Calculated properties

r²SCAN+rVV10 predicts that Sr2ZrRuO6 in I4/m (-4.5% equibiaxial strain in (001), other strain components zero) has a magnetic moment per atom of 0.20 Bohr magnetons per atom. PBE0@PBE gives tetragonal SrHfO3 in I4/mcm a theoretical direct gap E_g,dir of 6.717 eV. When SrHfO3 (Pnma) is measured, the band gap is 6.1 eV (film, spectroscopic ellipsometry). TPSS predicts that HfMoN2 in P-6m2 has a formation enthalpy of -0.91 eV atom⁻¹. MACE-MPA-0 (machine-learned potential) gives Li2CaSi in P4/mmm (P4/mmm order with 33% unlike pairs) a ΔE relative to the Fm-3m configuration of 310.3 meV per atom. DFT-LDA gives Cs2RbBiF6 in Fm-3m a harmonic average of the effective mass of holes over crystal directions of 1.220 m_0. DFT (PBE) gives BaTiO2 in R3m a magnetic moment per atom of 0.26 Bohr magnetons per atom. EAM (force field) gives Fe9PtNi2 in P4/mmm (remark: doubtful: it relaxed to a cell whose proportions differ from the given one's by over 8%) an atomic volume of 11.6 Å³/atom. PBE+D3(BJ) gives ZnSnO2 in I4mm a wavenumber of the lowest-lying optical phonon at the Brillouin zone centre (negative if imaginary) of 147.4 1/cm. DFT (PBEsol) predicts that In2PAs in P-4m2 (-1% axial strain in the [001] direction) has a cell parameter a of 4.244 angstrom, a length of lattice vector c of 5.917 angstrom, a mass density of 5.228 g/cm3, a mean nearest-neighbor separation of 2.573 angstrom, a minimum first-shell distance around P of 2.558 angstrom and a longest P bond length in the first coordination shell of 2.558 angstrom. PBEsol0 predicts that K5CuSb2 in R-3m (+2.4% biaxial strain in the (0001) plane, other dimensions held) has a theoretical VBM–CBM gap of 1.94 eV. WC predicts that AgAl5 in Pmmn (at a pressure of 1.5 GPa) has a theoretical VBM–CBM gap of 0.00 eV. vdW-DF predicts that NbWS4 in P-6m2 has a formation enthalpy of -1.17 eV atom⁻¹. DFT (PBEsol) predicts that ilmenite cadmium metastannate (+0.8% axial strain in the [0001] direction) has an energy difference ΔE with respect to the unstrained lattice of 0.255 meV per atom and an axial stress under uniaxial loading (tensile positive) of 1.009 GPa. r2SCAN meta-GGA gives cubic potassium hexabromorhenate(IV) ((001)-plane biaxial strain: +1.2%) (remark: not the ground state) a mass density of 4.279 g/cm3, a mean nearest-neighbor separation of 2.782 angstrom, a minimum first-shell distance around Br of 2.517 angstrom, a longest Br bond length in the first coordination shell of 2.524 angstrom and a perpendicular strain ε_⊥ along the (001) normal of -1.256 %. In experiments on unstrained K2ReBr6 (J1_1 type, Fm-3m), the density is 4.4 g/cm³ (X-ray density). HSEsol predicts that a 2D sheet of PbTiCl3I3 has an ionization potential of 7.06 eV. rSCAN gives HZO in Pc (fixed HfTiO4 cell) a m_e* of 0.84 m_0. DFT (PBE) gives TiVMoN3 in P3m1 a cell parameter a of 2.950 angstrom, a length of lattice vector c of 7.547 angstrom, a mass density of 6.911 g/cm3 and a mean nearest-neighbor separation of 2.093 angstrom. DFT-LDA gives fcc tantalum metal an atomic volume of 17.8 Å³/atom. As measured, Ta (P-421m) has a volume of 18.41 Å³/atom (diffraction). DFT (PBE) gives YAlO3 in R-3c (+1.5% biaxial strain in the (0001) plane) a theoretical direct gap E_g,dir of 4.935 eV. DFT-LDA predicts that Al2PAs in P3m1 (+2% uniaxial strain along [0001]) has a cell parameter a of 3.895 angstrom, a length of lattice vector c of 19.54 angstrom, a mass density of 3.102 g/cm3, a mean nearest-neighbor separation of 2.395 angstrom, a minimum first-shell distance around P of 2.378 angstrom and a longest P bond length in the first coordination shell of 2.383 angstrom. DFT (PBEsol) predicts that magnesium orthosilicate in P-3m1 ((10-10)-plane biaxial strain: -1.5%) has an energy difference ΔE with respect to the unstrained lattice of 3.938 meV per atom and an avg. in-plane stress (+ = tension) of -4.058 GPa. GW (G₀W₀@PBE) predicts that InAlP2 in P-4m2 (+1.6% axial strain in the [001] direction) has a theoretical direct gap E_g,dir of 2.439 eV. In experiments on Al0.5In0.5P (alloy, F-43m), the smallest direct gap is 2.69 eV (film, 5 K). PET-OMat-S (machine-learned potential) predicts that strontium aluminum tantalate in P4/mmm (+1.5% equibiaxial strain in (110), other strain components zero) has an energy difference ΔE with respect to the unstrained lattice of 6.553 meV per atom and an avg. in-plane stress (+ = tension) of 5.445 GPa. MACE-MPA-0 (machine-learned potential) gives NbTiCN in P3m1 (remark: without LO-TO splitting) an ω_max(Γ) of 511 1/cm.